Simulation summary

Hf₂Zr₃SiCN₃ [Imm2] by PET-MAD-S 1.6 (machine-learned potential) → volume 14 Å³/atom
elpasolite K2LiAlF6 [Fm-3m] by DFT (PBE) → volume 13 Å³/atom; vs lab value: volume 12.06 Å³/atom (diffraction)
Mg₂CdO₃ [I4/mmm] by PET-OMat-S+D3(BJ) (machine-learned potential) → volume 11 Å³/atom
ordered PdGe₀.₅Si₀.₅ [P2₁/m] by DFT (PBEsol) → volume 15 Å³/atom
ordered Mg₀.₂₅Zn₀.₇₅S₀.₅Se₀.₅ [P3m1] by PET-OMat-S (machine-learned potential) → volume 23 Å³/atom
WGeSi [Cmmm] by MACE-MPA-0 (machine-learned potential) → volume 14 Å³/atom
D023 ZrAl₃ by EAM (force field) → volume 18 Å³/atom; vs lab value: volume 17.28 Å³/atom (diffraction)
α-Ta by r2SCAN meta-GGA → volume 18 Å³/atom; vs lab value: volume 18.06 Å³/atom (diffraction)